Relaxed structures from a DFT study of Ag on In's site in InAs (F-43m)

They can include metastable forms and reference structures, such as a clean host or a free molecule. Learned potentials proposed many of the starting structures, and made any amorphous part.

A periodic cell (1 Ag, 27 As and 26 In atoms, charge +2), relaxed in r2SCAN+rVV10:
54
Lattice="9.1235 0 -9.1235 0 9.1235 -9.1235 9.1235 9.1235 0" pbc="T T T"
As 10.586 10.502 -16.784
As 13.674 13.653 -16.744
As 16.718 16.783 -16.746
In 9.12 6.136 -15.206
In 12.16 9.163 -15.21
In 9.131 12.109 -15.232
As 10.647 7.609 -13.677
As 7.588 10.635 -13.674
As 13.675 10.66 -13.691
As 10.627 13.655 -13.694
As 16.727 13.655 -13.689
As 13.677 16.657 -13.692
In 12.146 6.076 -12.167
In 9.107 9.121 -12.157
In 15.182 9.141 -12.186
In 12.141 12.168 -12.155
In 15.213 15.179 -12.151
As 13.654 7.601 -10.662
As 4.576 10.633 -10.659
As 10.62 16.785 -10.656
As 10.634 4.518 -10.642
As 7.602 7.573 -10.645
As 16.742 10.509 -10.628
As 10.623 10.637 -10.641
As 7.599 13.714 -10.646
As 13.679 13.655 -10.637
In 3.031 6.14 -9.12
In 9.119 6.061 -9.129
In 15.192 6.129 -9.134
In 6.091 9.122 -9.137
In 12.14 9.121 -9.128
In 3.015 12.111 -9.125
In 15.221 12.115 -9.112
In 9.11 12.188 -9.136
Ag 9.11 18.184 -9.135
As 7.608 4.518 -7.611
As 4.572 7.609 -7.6
As 10.631 7.576 -7.614
As 7.604 10.638 -7.621
As 13.651 10.631 -7.602
As 10.62 13.715 -7.624
In 6.048 0.024 -6.057
In 3.025 3.088 -6.099
In 6.083 6.076 -6.101
In 12.143 6.056 -6.106
In 9.119 9.122 -6.103
In 6.088 12.167 -6.104
As 4.551 4.564 -4.573
As 7.583 7.602 -4.59
As 10.644 10.634 -4.594
In 3.065 0.025 -3.077
In 9.113 6.126 -3.058
In 6.081 3.084 -3.045
In 9.125 12.114 -3.025

A periodic cell (1 Ag, 27 As and 26 In atoms, charge +1, atomic moments summing to 0.6 μB), relaxed in r2SCAN+rVV10:
54
Lattice="9.1235 0 -9.1235 0 9.1235 -9.1235 9.1235 9.1235 0" pbc="T T T"
In 12.14 12.144 -18.209
As 10.584 10.541 -16.783
As 13.683 13.681 -16.723
As 16.75 16.759 -16.747
In 9.126 6.124 -15.202
In 12.15 9.183 -15.215
In 9.162 12.143 -15.23
In 15.209 12.179 -15.203
As 10.659 7.61 -13.677
As 7.613 10.651 -13.675
As 13.687 10.651 -13.682
As 10.648 13.679 -13.688
As 16.729 13.68 -13.674
As 13.689 16.717 -13.681
In 6.093 6.094 -12.15
In 12.17 6.096 -12.154
In 9.13 9.131 -12.158
In 15.218 9.173 -12.155
In 12.167 12.178 -12.16
In 9.115 3.027 -12.133
As 10.65 4.543 -10.634
As 7.611 7.603 -10.633
As 13.69 7.609 -10.646
As 4.57 10.649 -10.63
As 10.645 10.648 -10.638
As 16.775 10.551 -10.596
As 7.613 13.7 -10.635
As 13.693 13.679 -10.637
As 10.619 16.759 -10.622
In 6.113 3.026 -9.126
In 3.04 6.127 -9.114
In 9.126 6.08 -9.119
In 15.217 6.12 -9.113
In 6.087 9.132 -9.112
In 12.165 9.129 -9.124
In 9.129 12.184 -9.116
Ag 9.12 18.208 -9.125
As 7.611 4.544 -7.594
As 4.568 7.611 -7.584
As 10.642 7.601 -7.603
As 7.609 10.648 -7.598
As 13.681 10.645 -7.603
As 10.646 13.7 -7.598
In 6.095 0.036 -6.078
In 3.047 3.071 -6.075
In 6.091 6.096 -6.074
In 12.163 6.092 -6.084
In 9.123 9.128 -6.078
As 4.568 4.563 -4.553
As 7.601 7.606 -4.554
As 10.644 10.647 -4.564
In 3.043 0.036 -3.029
In 6.094 3.07 -3.027
In 9.14 6.115 -3.034

A periodic cell (1 Ag, 64 As and 63 In atoms, charge +1, atomic moments summing to 0.6 μB), relaxed in r2SCAN+rVV10:
128
Lattice="-12.1647 0 12.1647 0 12.1647 12.1647 -12.1647 12.1647 0" pbc="T T T"
In -6.079 6.086 0.007
In -3.026 0.011 3.028
In -6.079 3.046 3.034
In -9.127 6.096 3.039
In -6.084 9.129 3.043
In -12.174 9.16 3.034
As -4.56 4.557 4.56
As -7.602 7.602 4.563
As -10.628 10.648 4.556
As -13.674 13.684 4.557
In -6.082 0.018 6.083
In -9.131 3.047 6.084
In -3.034 3.047 6.08
In -12.159 6.086 6.087
In -6.083 6.085 6.082
In -0.006 6.083 6.076
In -15.198 9.13 6.089
In -9.122 9.129 6.082
In -12.157 12.159 6.077
In -6.085 12.161 6.08
As -7.605 4.557 7.605
As -10.638 7.6 7.608
As -4.563 7.601 7.601
As -13.679 10.646 7.609
As -7.604 10.641 7.604
As -16.722 13.688 7.607
As -10.643 13.684 7.601
As -13.684 16.726 7.608
In -9.138 0.012 9.137
In -6.086 3.047 9.13
In -15.203 6.082 9.126
In -9.132 6.072 9.132
In -3.038 6.096 9.126
In -18.241 9.131 9.133
In -12.162 9.122 9.127
In -6.081 9.129 9.122
In -15.201 12.167 9.128
In -9.122 12.168 9.122
In -12.161 15.207 9.125
In -9.127 18.256 9.132
As -10.652 4.527 10.649
As -13.682 7.598 10.648
As -7.608 7.601 10.639
As -10.643 10.646 10.643
As -4.553 10.65 10.626
As -13.682 13.687 10.647
As -7.601 13.683 10.644
As -16.721 16.726 10.645
As -10.648 16.73 10.65
As -13.684 19.784 10.643
As -16.72 10.646 10.651
As -19.773 13.683 10.656
In -12.166 6.068 12.163
In -6.087 6.084 12.157
In -15.202 9.122 12.168
In -9.128 9.123 12.162
In -21.3 9.163 12.158
In -3.027 9.163 12.169
In -18.253 12.159 12.174
In -12.164 12.166 12.165
In -6.074 12.161 12.155
In -21.319 15.173 12.2
In -15.204 15.207 12.169
In -9.123 15.207 12.163
In -12.163 18.27 12.167
Ag -12.167 24.307 12.162
As -22.853 13.586 13.644
As -13.68 4.527 13.679
As -16.722 7.601 13.692
As -10.648 7.596 13.681
As -19.775 10.649 13.702
As -13.686 10.646 13.687
As -7.607 10.647 13.678
As -16.728 13.683 13.686
As -10.646 13.687 13.683
As -4.553 13.685 13.674
As -19.77 16.718 13.688
As -13.679 16.73 13.682
As -7.607 16.727 13.686
As -16.726 19.77 13.682
As -10.642 19.788 13.688
As -13.65 22.845 13.656
In -15.197 6.072 15.198
In -9.124 6.085 15.205
In -12.167 9.123 15.202
In -6.085 9.133 15.198
In -21.293 12.216 15.204
In -15.207 12.168 15.208
In -9.128 12.167 15.202
In -24.292 15.175 15.177
In -18.244 15.209 15.21
In -12.166 15.207 15.207
In -15.198 18.257 15.201
As -13.69 7.6 16.722
As -16.725 10.641 16.725
As -10.651 10.647 16.722
As -19.753 13.691 16.741
As -13.685 13.683 16.729
As -7.606 13.687 16.723
As -22.804 16.719 16.725
As -16.72 16.733 16.725
As -10.644 16.728 16.723
As -19.764 19.769 16.728
As -13.683 19.77 16.73
As -16.723 22.804 16.727
In -15.207 9.129 18.248
In -9.129 9.132 18.242
In -15.205 15.209 18.249
In -18.244 18.25 18.249
In -12.172 12.161 18.255
In -21.283 15.209 18.251
As -16.746 13.689 19.747
As -13.702 10.649 19.774
As -10.655 13.687 19.775
As -19.767 16.733 19.774
As -13.685 16.724 19.768
As -22.809 19.767 19.765
As -16.726 19.768 19.769
As -19.767 22.804 19.77
In -12.155 9.159 21.296
In -15.204 12.221 21.287
In -18.244 15.207 21.289
In -12.207 15.176 21.316
As -13.643 13.589 22.847
As -16.725 16.723 22.809
As -19.766 19.771 22.812
As -22.841 22.844 22.839
In -15.175 15.174 24.29

A periodic cell (1 Ag, 27 As and 26 In atoms, charge +1, net moment 1 μB), relaxed in HSE06:
54
Lattice="9.1235 0 -9.1235 0 9.1235 -9.1235 9.1235 9.1235 0" pbc="T T T"
In 12.141 12.146 -18.208
As 10.598 10.549 -16.766
As 13.686 13.682 -16.721
As 16.737 16.747 -16.737
In 9.136 6.121 -15.197
In 12.156 9.179 -15.209
In 9.166 12.146 -15.226
In 15.21 12.177 -15.203
As 10.662 7.613 -13.674
As 7.618 10.653 -13.674
As 13.688 10.655 -13.68
As 10.65 13.683 -13.684
As 16.728 13.681 -13.676
As 13.689 16.716 -13.68
In 12.166 6.091 -12.155
In 9.132 9.13 -12.156
In 15.21 9.162 -12.163
In 12.166 12.176 -12.159
In 9.122 3.03 -12.136
In 6.095 6.094 -12.149
As 10.65 4.543 -10.63
As 7.613 7.604 -10.632
As 13.685 7.608 -10.649
As 10.646 10.65 -10.637
As 16.758 10.56 -10.614
As 4.571 10.651 -10.625
As 7.61 13.697 -10.637
As 13.693 13.68 -10.639
As 10.628 16.746 -10.636
In 6.11 3.029 -9.118
In 3.043 6.123 -9.104
In 9.127 6.079 -9.118
In 15.211 6.114 -9.123
In 6.09 9.13 -9.111
In 12.164 9.128 -9.125
In 9.128 12.183 -9.117
Ag 9.121 18.219 -9.125
As 7.616 4.543 -7.593
As 4.57 7.614 -7.582
As 10.642 7.602 -7.604
As 13.678 10.646 -7.603
As 7.609 10.65 -7.598
As 10.646 13.698 -7.598
In 6.091 0.047 -6.074
In 3.047 3.071 -6.075
In 6.091 6.09 -6.079
In 12.162 6.092 -6.086
In 9.122 9.128 -6.08
As 4.568 4.565 -4.553
As 7.597 7.607 -4.56
As 10.643 10.647 -4.568
In 3.046 0.048 -3.032
In 6.091 3.067 -3.03
In 9.128 6.11 -3.041

A periodic cell (1 Ag, 27 As and 26 In atoms, charge +2), relaxed in HSE06:
54
Lattice="9.1235 0 -9.1235 0 9.1235 -9.1235 9.1235 9.1235 0" pbc="T T T"
As 10.607 10.506 -16.763
As 13.674 13.657 -16.739
As 16.703 16.779 -16.735
In 9.128 6.134 -15.207
In 12.167 9.149 -15.202
In 9.126 12.111 -15.229
As 10.648 7.606 -13.672
As 7.59 10.635 -13.669
As 13.676 10.662 -13.692
As 10.631 13.659 -13.693
As 16.723 13.658 -13.69
As 13.677 16.662 -13.692
In 6.093 6.064 -12.15
In 9.111 9.121 -12.157
In 12.139 12.164 -12.155
As 13.65 7.597 -10.662
As 4.578 10.632 -10.656
As 10.633 16.781 -10.669
As 10.632 4.518 -10.64
As 7.604 7.58 -10.643
As 16.721 10.512 -10.65
As 10.622 10.639 -10.641
As 7.599 13.711 -10.647
As 13.678 13.657 -10.643
In 3.032 6.137 -9.11
In 9.118 6.063 -9.13
In 15.191 6.126 -9.143
In 6.091 9.121 -9.134
In 12.138 9.119 -9.131
In 3.019 12.113 -9.131
In 15.216 12.118 -9.103
In 9.111 12.188 -9.134
Ag 9.108 18.199 -9.137
As 7.611 4.518 -7.612
As 4.575 7.606 -7.598
As 10.629 7.579 -7.615
As 7.605 10.639 -7.622
As 13.647 10.629 -7.604
As 10.623 13.711 -7.621
In 6.043 0.037 -6.052
In 3.026 3.084 -6.097
In 6.08 6.069 -6.099
In 12.141 6.062 -6.106
In 9.116 9.12 -6.106
In 6.09 12.164 -6.106
As 4.552 4.559 -4.572
As 7.583 7.598 -4.594
As 10.642 10.633 -4.599
In 3.068 0.039 -3.082
In 9.107 6.124 -3.059
In 6.048 9.123 -3.074
In 6.08 3.081 -3.044
In 3.024 6.069 -3.044
In 9.133 12.117 -3.031

A periodic cell (1 Ag, 27 As and 26 In atoms, net moment 2 μB), relaxed in HSE06:
54
Lattice="9.1235 0 -9.1235 0 9.1235 -9.1235 9.1235 9.1235 0" pbc="T T T"
In 12.138 12.128 -18.213
As 10.601 10.556 -16.766
As 13.682 13.677 -16.731
As 16.724 16.751 -16.735
In 9.127 6.118 -15.203
In 12.155 9.172 -15.215
In 9.162 12.129 -15.231
In 15.206 12.171 -15.207
As 10.658 7.614 -13.681
As 7.609 10.654 -13.677
As 13.684 10.654 -13.685
As 10.641 13.678 -13.687
As 16.73 13.677 -13.682
As 13.685 16.707 -13.684
In 6.092 6.077 -12.153
In 12.158 6.082 -12.157
In 9.125 9.124 -12.162
In 15.204 9.153 -12.166
In 12.163 12.171 -12.163
In 18.24 12.137 -12.139
As 13.679 7.607 -10.654
As 10.647 4.539 -10.636
As 7.609 7.598 -10.637
As 10.641 10.648 -10.641
As 16.747 10.566 -10.624
As 4.57 10.652 -10.637
As 7.606 13.704 -10.642
As 13.688 13.677 -10.637
As 10.632 16.751 -10.647
In 3.039 6.119 -9.114
In 9.125 6.065 -9.122
In 15.204 6.108 -9.122
In 6.085 9.124 -9.121
In 12.161 9.122 -9.126
In 15.231 12.136 -9.124
In 9.123 12.18 -9.123
Ag 9.116 18.221 -9.13
As 7.612 4.539 -7.597
As 4.568 7.614 -7.588
As 10.639 7.597 -7.606
As 7.606 10.649 -7.605
As 13.673 10.647 -7.602
As 10.639 13.705 -7.604
In 6.082 0.031 -6.073
In 3.04 3.067 -6.082
In 6.09 6.081 -6.087
In 12.158 6.074 -6.089
In 9.121 9.122 -6.084
As 4.564 4.569 -4.559
As 7.593 7.607 -4.566
As 10.643 10.649 -4.573
In 3.048 0.031 -3.042
In 6.089 3.062 -3.035
In 9.129 6.106 -3.045

A periodic cell (1 Ag, 27 As and 26 In atoms), relaxed in HSE06 with forces of up to 0.11 eV/Å left:
54
Lattice="9.1235 0 -9.1235 0 9.1235 -9.1235 9.1235 9.1235 0" pbc="T T T"
In 12.122 12.153 -18.185
As 10.567 10.562 -16.795
As 16.781 16.687 -16.763
As 13.675 13.689 -16.727
In 9.119 6.091 -15.198
In 12.13 9.197 -15.235
In 9.187 12.156 -15.242
In 15.193 12.177 -15.195
As 10.657 7.605 -13.694
As 7.627 10.648 -13.694
As 13.683 10.633 -13.686
As 10.648 13.688 -13.693
As 16.717 13.689 -13.676
As 13.683 16.753 -13.686
In 6.081 6.104 -12.161
In 12.163 6.095 -12.156
In 9.134 9.121 -12.166
In 12.178 12.178 -12.173
In 15.239 9.198 -12.135
In 18.182 12.161 -12.129
As 13.701 7.608 -10.654
As 7.593 13.675 -10.654
As 10.647 4.538 -10.648
As 7.611 7.603 -10.634
As 4.549 10.645 -10.618
As 16.796 10.573 -10.582
As 10.647 10.65 -10.645
As 13.694 13.69 -10.646
As 10.597 16.688 -10.6
In 15.247 12.158 -9.184
In 3.038 6.096 -9.124
In 9.126 6.063 -9.121
In 15.213 6.097 -9.117
In 6.079 9.122 -9.111
In 12.17 9.121 -9.131
In 9.125 12.179 -9.121
Ag 9.116 18.217 -9.13
As 7.6 4.539 -7.599
As 4.548 7.608 -7.59
As 10.638 7.602 -7.609
As 13.701 10.644 -7.626
As 7.601 10.651 -7.599
As 10.656 13.674 -7.589
In 6.134 0.034 -6.126
In 3.052 3.038 -6.075
In 6.087 6.095 -6.086
In 12.166 6.099 -6.083
In 9.116 9.121 -6.077
As 4.562 4.56 -4.56
As 7.592 7.606 -4.55
As 10.621 10.648 -4.55
In 2.992 0.035 -2.992
In 6.076 3.039 -3.045
In 9.129 6.092 -3.042

A periodic cell (InAs), relaxed in DD-RSH-CAM:
{"group": "Cm", "cell": {"a": 7.449, "b": 4.301, "c": 4.301, "beta": 125.26}, "sites": [["As", "2a", 0.2502, 0.5, 0.2501], ["In", "2a", 0.4998, 0.5, 0.9999]]}

A periodic cell (1 Ag, 27 As and 26 In atoms, charge +1, net moment 1 μB), relaxed in DD-RSH-CAM:
54
Lattice="9.1235 0 -9.1235 0 9.1235 -9.1235 9.1235 9.1235 0" pbc="T T T"
In 12.14 12.144 -18.206
As 10.595 10.549 -16.771
As 13.685 13.682 -16.722
As 16.732 16.745 -16.73
In 9.134 6.121 -15.197
In 12.154 9.183 -15.212
In 9.168 12.144 -15.228
In 15.21 12.178 -15.203
As 10.663 7.613 -13.676
As 7.618 10.655 -13.674
As 13.688 10.655 -13.681
As 10.65 13.682 -13.685
As 16.729 13.68 -13.675
As 13.689 16.715 -13.679
In 12.166 6.091 -12.154
In 9.132 9.13 -12.158
In 15.212 9.166 -12.16
In 12.166 12.177 -12.159
In 9.12 3.029 -12.135
In 6.095 6.094 -12.148
As 13.687 7.608 -10.65
As 10.651 4.542 -10.63
As 7.613 7.604 -10.631
As 10.645 10.649 -10.637
As 16.76 10.564 -10.612
As 4.571 10.652 -10.626
As 7.609 13.699 -10.637
As 13.693 13.68 -10.638
As 10.636 16.744 -10.64
In 6.111 3.028 -9.12
In 3.044 6.123 -9.106
In 9.127 6.077 -9.118
In 15.211 6.115 -9.121
In 6.088 9.13 -9.111
In 12.166 9.128 -9.125
In 9.128 12.184 -9.117
Ag 9.119 18.209 -9.127
As 7.616 4.542 -7.592
As 4.569 7.614 -7.58
As 10.641 7.602 -7.604
As 7.609 10.649 -7.599
As 13.678 10.647 -7.603
As 10.646 13.699 -7.598
In 6.09 0.046 -6.073
In 3.047 3.071 -6.075
In 6.091 6.09 -6.079
In 12.162 6.092 -6.086
In 9.122 9.128 -6.079
As 4.568 4.564 -4.553
As 7.596 7.606 -4.558
As 10.643 10.649 -4.567
In 3.047 0.046 -3.033
In 6.091 3.067 -3.03
In 9.131 6.111 -3.04

A periodic cell (1 Ag, 27 As and 26 In atoms, charge -1, net moment 1 μB), relaxed in DD-RSH-CAM:
54
Lattice="9.1235 0 -9.1235 0 9.1235 -9.1235 9.1235 9.1235 0" pbc="T T T"
In 12.126 12.151 -18.186
In 15.224 15.222 -18.218
As 10.578 10.586 -16.788
As 13.683 13.688 -16.725
As 16.767 16.722 -16.748
In 9.109 6.097 -15.203
In 12.13 9.201 -15.235
In 9.18 12.152 -15.242
In 15.194 12.172 -15.188
In 12.169 15.211 -15.202
As 10.658 7.612 -13.696
As 13.691 10.627 -13.679
As 7.617 10.661 -13.693
As 10.646 13.685 -13.689
As 16.726 13.689 -13.676
As 13.685 16.746 -13.683
In 6.081 6.092 -12.162
In 9.13 9.127 -12.173
In 6.086 12.171 -12.158
In 12.181 12.171 -12.176
In 9.156 15.219 -12.151
In 12.168 6.107 -12.15
In 15.253 9.2 -12.119
In 18.196 12.159 -12.123
As 10.653 4.555 -10.644
As 7.607 7.609 -10.637
As 13.713 7.614 -10.644
As 10.652 10.648 -10.644
As 16.799 10.597 -10.574
As 4.551 10.66 -10.626
As 7.606 13.69 -10.642
As 13.69 13.689 -10.642
As 10.619 16.721 -10.605
In 15.246 12.157 -9.174
In 3.038 6.098 -9.133
In 9.125 6.07 -9.12
In 6.072 9.127 -9.112
In 12.182 9.126 -9.123
In 9.131 12.175 -9.116
Ag 9.126 18.211 -9.12
As 7.599 4.554 -7.593
As 4.547 7.614 -7.586
As 10.642 7.608 -7.604
As 7.603 10.649 -7.593
As 13.703 10.659 -7.611
As 10.655 13.687 -7.588
In 6.121 0.012 -6.11
In 3.053 3.046 -6.07
In 6.094 6.107 -6.078
In 9.124 9.126 -6.063
As 4.568 4.576 -4.553
As 7.602 7.612 -4.534
As 10.635 10.66 -4.543
In 3.011 0.013 -3.001

A periodic cell (1 Ag, 27 As and 26 In atoms, charge -2), relaxed in DD-RSH-CAM:
54
Lattice="9.1235 0 -9.1235 0 9.1235 -9.1235 9.1235 9.1235 0" pbc="T T T"
In 12.13 12.131 -18.194
In 15.237 15.239 -18.179
As 10.58 10.593 -16.792
As 16.759 16.777 -16.755
As 13.681 13.673 -16.739
In 12.122 9.19 -15.247
In 9.174 12.128 -15.244
In 15.191 12.168 -15.189
In 12.168 15.184 -15.201
In 18.183 15.238 -15.231
In 15.223 18.194 -15.224
As 10.642 7.603 -13.709
As 7.592 10.65 -13.703
As 13.685 10.615 -13.685
As 10.629 13.672 -13.693
As 16.737 13.675 -13.68
As 13.684 16.715 -13.686
In 12.159 6.106 -12.155
In 9.122 9.127 -12.184
In 6.094 12.175 -12.154
In 12.179 12.168 -12.182
In 15.202 15.188 -12.168
In 15.248 9.189 -12.12
In 18.197 12.132 -12.129
In 9.194 15.237 -12.133
In 12.15 18.195 -12.143
As 10.651 4.546 -10.65
As 4.547 10.651 -10.652
As 7.602 7.6 -10.644
As 13.711 7.603 -10.64
As 10.645 10.645 -10.645
As 16.785 10.602 -10.582
As 7.606 13.715 -10.641
As 13.686 13.676 -10.634
As 10.616 16.777 -10.611
In 15.235 12.134 -9.175
In 12.138 15.239 -9.185
In 9.123 6.061 -9.122
In 6.064 9.127 -9.123
In 12.184 9.126 -9.12
In 9.126 12.187 -9.121
Ag 9.122 18.237 -9.125
As 7.593 4.545 -7.597
As 4.538 7.603 -7.603
As 10.644 7.599 -7.601
As 7.603 10.645 -7.6
As 13.699 10.651 -7.593
As 10.645 13.715 -7.601
In 3.034 3.051 -6.087
In 6.092 6.106 -6.085
In 9.126 9.126 -6.059
As 4.563 4.574 -4.559
As 7.607 7.603 -4.532
As 10.654 10.649 -4.543

A periodic cell (1 Ag, 27 As and 26 In atoms, charge +2), relaxed in DD-RSH-CAM:
54
Lattice="9.1235 0 -9.1235 0 9.1235 -9.1235 9.1235 9.1235 0" pbc="T T T"
As 10.603 10.51 -16.768
As 13.674 13.656 -16.74
As 16.7 16.774 -16.73
In 9.127 6.134 -15.206
In 12.164 9.154 -15.206
In 9.129 12.11 -15.231
As 10.65 7.606 -13.674
As 7.59 10.637 -13.67
As 13.676 10.663 -13.692
As 10.629 13.658 -13.693
As 16.725 13.658 -13.69
As 13.677 16.659 -13.692
In 9.111 9.121 -12.159
In 15.175 9.128 -12.194
In 12.139 12.165 -12.154
In 6.093 6.062 -12.149
As 13.651 7.597 -10.663
As 4.578 10.634 -10.657
As 10.639 16.776 -10.672
As 10.633 4.517 -10.64
As 7.604 7.58 -10.643
As 16.723 10.52 -10.647
As 10.621 10.638 -10.64
As 7.599 13.713 -10.647
As 13.679 13.657 -10.641
In 3.033 6.137 -9.112
In 9.118 6.061 -9.13
In 15.191 6.127 -9.141
In 6.09 9.12 -9.134
In 12.139 9.119 -9.131
In 3.017 12.112 -9.128
In 15.218 12.117 -9.105
In 9.11 12.189 -9.135
Ag 9.106 18.191 -9.139
As 7.611 4.517 -7.611
As 4.574 7.607 -7.596
As 10.629 7.579 -7.616
As 7.606 10.638 -7.622
As 13.648 10.63 -7.603
As 10.622 13.713 -7.622
In 6.043 0.035 -6.052
In 3.025 3.085 -6.098
In 6.081 6.068 -6.1
In 12.14 6.061 -6.106
In 9.116 9.12 -6.104
In 6.091 12.165 -6.106
As 4.552 4.56 -4.572
As 7.581 7.598 -4.593
As 10.643 10.634 -4.598
In 3.069 0.036 -3.082
In 9.109 6.125 -3.059
In 6.081 3.082 -3.043
In 3.023 6.068 -3.044
In 9.131 12.117 -3.029

A periodic cell (1 Ag, 27 As and 26 In atoms, net moment 2 μB), relaxed in DD-RSH-CAM:
54
Lattice="9.1235 0 -9.1235 0 9.1235 -9.1235 9.1235 9.1235 0" pbc="T T T"
In 12.137 12.127 -18.212
As 10.598 10.556 -16.77
As 13.681 13.677 -16.731
As 16.72 16.749 -16.73
In 9.125 6.119 -15.203
In 12.153 9.175 -15.218
In 9.163 12.127 -15.232
In 15.207 12.171 -15.207
As 10.66 7.614 -13.682
As 7.609 10.655 -13.677
As 13.684 10.654 -13.685
As 10.64 13.677 -13.688
As 16.731 13.677 -13.681
As 13.685 16.706 -13.684
In 6.092 6.077 -12.153
In 12.158 6.082 -12.157
In 9.125 9.124 -12.164
In 15.206 9.156 -12.164
In 12.163 12.171 -12.163
In 18.238 12.137 -12.139
As 13.68 7.607 -10.654
As 10.639 16.749 -10.651
As 10.648 4.538 -10.636
As 7.61 7.598 -10.637
As 10.64 10.648 -10.641
As 16.748 10.57 -10.622
As 4.57 10.653 -10.638
As 7.606 13.706 -10.641
As 13.689 13.677 -10.636
In 3.04 6.12 -9.116
In 9.125 6.064 -9.122
In 15.205 6.109 -9.12
In 6.084 9.124 -9.121
In 12.162 9.122 -9.126
In 15.232 12.136 -9.125
In 9.123 12.181 -9.123
Ag 9.114 18.212 -9.132
As 7.612 4.538 -7.596
As 4.567 7.614 -7.587
As 10.639 7.597 -7.607
As 7.606 10.648 -7.605
As 13.673 10.648 -7.602
As 10.639 13.706 -7.605
In 6.081 0.029 -6.072
In 3.039 3.068 -6.083
In 6.09 6.081 -6.087
In 12.158 6.074 -6.089
In 9.121 9.122 -6.082
As 4.564 4.569 -4.559
As 7.592 7.607 -4.564
As 10.644 10.65 -4.573
In 3.049 0.029 -3.043
In 6.089 3.062 -3.034
In 9.131 6.107 -3.044

A periodic cell (1 Ag, 27 As and 26 In atoms), relaxed in DD-RSH-CAM with forces of up to 0.10 eV/Å left:
54
Lattice="9.1235 0 -9.1235 0 9.1235 -9.1235 9.1235 9.1235 0" pbc="T T T"
In 12.118 12.151 -18.181
As 10.56 10.557 -16.803
As 16.77 16.683 -16.754
As 13.672 13.686 -16.727
In 9.115 6.092 -15.197
In 12.127 9.203 -15.239
In 9.192 12.154 -15.246
In 15.192 12.179 -15.194
As 10.658 7.606 -13.696
As 7.627 10.65 -13.694
As 13.682 10.631 -13.687
As 10.648 13.686 -13.697
As 16.717 13.688 -13.673
As 13.683 16.756 -13.686
In 6.081 6.106 -12.162
In 12.163 6.097 -12.156
In 9.134 9.123 -12.168
In 12.179 12.179 -12.174
In 15.242 9.204 -12.132
In 18.177 12.159 -12.126
As 13.702 7.609 -10.654
As 7.594 13.679 -10.653
As 10.648 4.536 -10.649
As 7.612 7.603 -10.633
As 4.549 10.648 -10.619
As 16.802 10.569 -10.575
As 10.648 10.651 -10.645
As 13.697 13.688 -10.646
As 10.608 16.683 -10.609
In 15.249 12.156 -9.189
In 3.041 6.097 -9.129
In 9.126 6.061 -9.121
In 15.21 6.098 -9.113
In 6.078 9.123 -9.111
In 12.172 9.123 -9.131
In 9.126 12.182 -9.121
Ag 9.114 18.195 -9.131
As 7.599 4.537 -7.597
As 4.548 7.608 -7.589
As 10.637 7.603 -7.61
As 13.701 10.646 -7.625
As 7.601 10.652 -7.599
As 10.656 13.678 -7.589
In 6.133 0.034 -6.126
In 3.05 3.041 -6.076
In 6.088 6.097 -6.086
In 12.166 6.102 -6.083
In 9.117 9.123 -6.075
As 4.563 4.56 -4.56
As 7.591 7.607 -4.548
As 10.622 10.65 -4.549
In 2.993 0.035 -2.993
In 6.078 3.042 -3.043
In 9.134 6.093 -3.044
